[PET-OMAD-S (machine-learned potential)] hexagonal silicon dioxide [P6222, no. 180], +1% uniaxial deformation along [0001]: volume = 13.9 Å^3/atom [experimental value: unstrained SiO2 (P6222): volume 13.23 Å³/atom (diffraction)]